compound; symmetry; case; theory; result; expt.
Cd5SnS4Se2; P-3m1; -; r2SCAN; mean atomic volume 22 Å^3/atom; -
KNS3; R3m; -; HSE06; mean atomic volume 27 Å^3/atom; -
orthorhombic CdP2; -; +1.2% equibiaxial strain in (001); M05-2X; calculated lowest direct band-gap energy E_dir 4.346 eV; unstrained CdP2 (P43212): band gap = 2.02 eV (single crystal, 293 K)
Mg2GeO4; P-3m1; -; r2SCAN; "directionally averaged hole effective mass (harmonic mean) 8.736 m_0; highest Gamma-point phonon wavenumber of the calculated cell 802.4 1/cm"; -